| crystal | symmetry | case | theory | remark | result | experiment |
|---|---|---|---|---|---|---|
| PdTl$_2$ | I4/mcm | - | r2SCAN+rVV10 | - | computed energy gap 0.00 eV | band gap 0 eV (C16, a metal, no gap) |
| B$_2$CRh$_2$Sm | I4/mmm | point defect H$_{i}$ | r²SCAN | 4f moments left out | interstitial hydrogen binding energy -0.43 eV; ΔV on adding one H atom 2.3 Å3; H-induced change in net cell magnetic moment (one atom added) 0.00 μB | - |
| PdBe (B2) at Be richness 0.15 | - | - | Our DFT code (PBE, five facets) | - | mean electron work function 4.65 eV; work-function variation 153 meV; mean surface stress τ 2.46 N/m | - |
| Ir$_2$RhSn$_3$Th$_3$ | P$\bar{6}$ | - | r²SCAN | - | magnetic moment 0.00 μ_B/atom | - |
| AlAu$_2$Pa | Fm$\bar{3}$m | - | r²SCAN | - | density 13.34 g/cm^3; decomposition energy (negative if stable) 115 meV per atom; atomization energy per atom 4.65 eV per atom; electronic density of states at the Fermi level N(E$_F$) 0.54 per eV per atom | - |
| Li$_2$O$_6$TeTi(0001) surface | R$\bar{3}$ | - | r²SCAN | - | specific surface energy 0.28 J/m2 | - |
| strontium peroxide | I4/mmm | - | r²SCAN | - | density 4.76 g/cm^3; decomposition energy (negative if stable) 9 meV per atom; atomization energy per atom 4.58 eV per atom | density 4.78 g/cm³ |
| N$_2$ adsorbed on NaF(001) under −2% strain | - | - | CCSD(T) embedded in MP2 and periodic PBE-D3 | - | E$_b$ 0.0738 eV | - |
| ZrGeO4 | I41/amd | - | r²SCAN | - | V/N 11.8 Å^3/atom | ZrGeO4 (I41/a): volume 10.41 Å³/atom (diffraction) |
| SnSe grown at 600 °C (anion share 1) with Tl at a doping level of 10^19.68 cm⁻³ | - | - | HSE (33% exact exchange) defect energies in mass action | - | log₁₀ of the hole density in cm⁻³ 19.78; log10 of the compensating charge density in e/cm³ 16.3 | - |
| Pd$_2$Pt$_7$Sb$_2$Te$_6$ | Cm | - | r2SCAN+rVV10 | - | formation energy -0.35 eV per atom | - |
| LaCuTe2 | P21/c | - | r²SCAN | - | computed energy gap 0.92 eV | - |
| monoclinic-phase HfO$_2$ after addition of 1 fluorine, 3 oxygen and 1 silicon atoms and removal of 1 Hf (net defect charge −1, structure no. 492176) | - | - | Our DFT code (PBEsol) | - | energy relative to the initial configuration -2.45 eV | - |
| Na4WO5 | C2/c | - | r²SCAN | - | magnetic moment 0.00 μ_B/atom | - |
| N-doped (10^15.87 cm⁻³) ZnTe alloyed with 30% MgTe and grown at 1000 °C with an anion share of 0.45 | - | - | VASP (PBEsol with hybrid band edges) | - | log₁₀ of the hole density in cm⁻³ 15.91; acceptor level above the valence band maximum 0.0951 eV; supersaturation expressed as a chemical potential difference -0.254 eV | - |
| Na4Mg3Sb2O10 | P1 | - | r²SCAN | - | density 4.27 g/cm^3; decomposition energy (negative if stable) 16 meV per atom; atomization energy per atom 4.45 eV per atom | - |
| RuSc$_2$ | I4/mcm | - | GGA-PBE | - | formation energy -0.43 eV per atom | - |
| calcium ferrate(IV) | Imma | - | r2SCAN+U | - | magnetic moment 0.80 μ_B/atom | - |
| LaCuSn | P-6m2 | - | r²SCAN | - | magnetic moment 0.00 μ_B/atom | - |
| lanthanum copper oxysulfide | P4/nmm | - | HSE | - | computed minimum vertical gap between the valence and conduction bands 2.99 eV; density 6.12 g/cm^3 | band gap 3.1 eV, density 6.14 g/cm³ (measured density) |
| O$_9$P$_3$RbZn | R32 | - | r²SCAN | - | magnetic moment 0.00 μ_B/atom | - |
| CuAl2-type iron distannide | - | - | r²SCAN | - | V/N 19.2 Å^3/atom | volume 18.97 Å³/atom (diffraction) |
| Al$_{12}$Re | Im$\bar{3}$ | - | r²SCAN | - | V/N 16.1 Å^3/atom | - |
| Ca(OH)I | Pnma | - | r2SCAN+rVV10 | - | computed energy gap 4.51 eV | - |